hexagonal CaLaAl2Si2 [P-6m2] by r²SCAN => mean atomic volume 23 Å³ per atom
orthorhombic BaTiOF4 [Pca2_1] by r²SCAN => mean atomic volume 15 Å³ per atom [experimental value: BaTiOF4 (Pbcm): volume 14.02 Å³/atom (diffraction)]